PBE run on Pt2MnGa intermetallic [Fm-3m] finished: V/N = 15 Å³ per atom
GFN1-xTB (tight binding) run on SnGeSi4 [P3m1], -0.75% uniaxial strain along [1-100] (remark: without LO-TO splitting) finished: highest optical phonon frequency at Γ = 432 cm^-1
PBEsol+U run on MnNiTi2O6 [R3], +2.25% shear strain between [11-20] and [0001] finished: calculated VBM–CBM gap = 1.8 eV
PBE run on Si2CGe [P3m1], +1% biaxial strain in the (10-10) plane finished: V/N = 16 Å³ per atom
PBEsol run on ordered AlAs0.5P0.5 [R3m] finished: lattice parameter a = 3.942 Å, c-axis lattice parameter = 38.63 Å, crystal density = 3.064 g/cm^3, average nearest-neighbour interatomic distance = 2.398 Å, smallest first-neighbour distance of phosphorus = 2.370 Å, longest P–neighbour distance in the first coordination sphere = 2.397 Å
AM05 run on hcp palladium finished: calculated VBM–CBM gap = 0.0 eV; vs lab value: Pd (Fm-3m): band gap = 0 eV (a metal, no gap)
LDA run on Y3Si2Br [P-3m1] (remark: doubtful: it includes the strain energy of another functional's geometry) finished: formation energy from the elements = -1.0 eV per atom
PET-OMAD-S (machine-learned potential) run on yttrium scandium gallium nitride (YScGaN3) [P3m1] finished: bulk modulus B = 187 GPa
PBE run on vanadium germanide (VGe3) [Pm-3n], +1.5% uniaxial strain along [111], other dimensions held (remark: doubtful) finished: spin polarization near EF = -32.59 %
PBEsol+D3(BJ) run on cadmium indium gallium telluride (CdInGaTe4) [P222] finished: bulk modulus B = 42 GPa
PBE run on bismuth titanium oxide (BiTiO3) [R3m] finished: average DOS within approximately ±0.2 eV of the Fermi level = 0.598 states/eV per atom
PBE+D3(BJ) run on I-AuBr [I41/amd] (remark: doubtful) finished: c-axis lattice parameter = 9.139 Å, average nearest-neighbour interatomic distance = 2.453 Å, smallest first-neighbour distance of gold = 2.453 Å, longest Au–neighbour distance in the first coordination sphere = 2.453 Å; vs lab value: a = 6.94, c = 9.252 Å (diffraction)
SevenNet-0 (machine-learned potential) run on lead zirconate titanate 50/50 (Pb2ZrTiO6) [Amm2] finished: lowest zone-center optical phonon frequency (negative if imaginary) = 23.29 cm^-1
LDA run on ordered In0.25Ga0.75N [Cm], +1.5% biaxial strain in the (100) plane finished: V/N = 12 Å³ per atom
PBE run on Sn3Pb3Si2 [P3m1] finished: crystal density = 6.235 g/cm^3, average nearest-neighbour interatomic distance = 2.759 Å, lattice parameter a = 4.578 Å, c-axis lattice parameter = 15.17 Å, mean Pb-site bond distance (CN = 4) = 2.846 Å
rev-vdW-DF2 run on ZrPtSb2Br2 [Pm] finished: formation energy from the elements = -0.6 eV per atom
GW (G₀W₀@PBEsol) run on ordered AlSe0.25S0.75 [Pm] finished: calculated minimum direct band gap = 2.852 eV
PBE run on In5S5Cl [P21/m], +1.5% biaxial strain in the (001) plane finished: E_strain = 1.785 meV atom⁻¹, ⟨σ∥⟩ (tension positive) = 0.775 GPa
PBEsol run on cadmium mercury telluride (Cd2HgTe3) [P3m1] (remark: doubtful: the gap is so narrow that the bands may be crossed or inverted) finished: calculated minimum direct band gap = 0.063 eV
PBE run on Co2CS [Pmn2_1], -1% biaxial strain in the (010) plane finished: lattice parameter a = 2.735 Å, cell length b = 6.231 Å, crystal density = 6.111 g/cm^3, average nearest-neighbour interatomic distance = 1.963 Å, smallest first-neighbour distance of carbon = 1.826 Å, longest C–neighbour distance in the first coordination sphere = 1.963 Å
PBE run on magnesium cadmium tin oxide (MgCdSn2O6) [Cm] finished: effective mass of electrons = 0.23 mₑ
GW (G₀W₀@PBE) run on AlGa3P3As [P3m1] finished: calculated VBM–CBM gap = 1.7 eV
PBE run on ordered Ga0.5Al0.5N [P3m1] finished: V/N = 11 Å³ per atom
PET-MAD-S 1.6 (machine-learned potential) run on copper indium selenide (CuInSe2) [P3m1], +2% biaxial strain in the (0001) plane, other dimensions held finished: lowest zone-center optical phonon frequency (negative if imaginary) = 35.99 cm^-1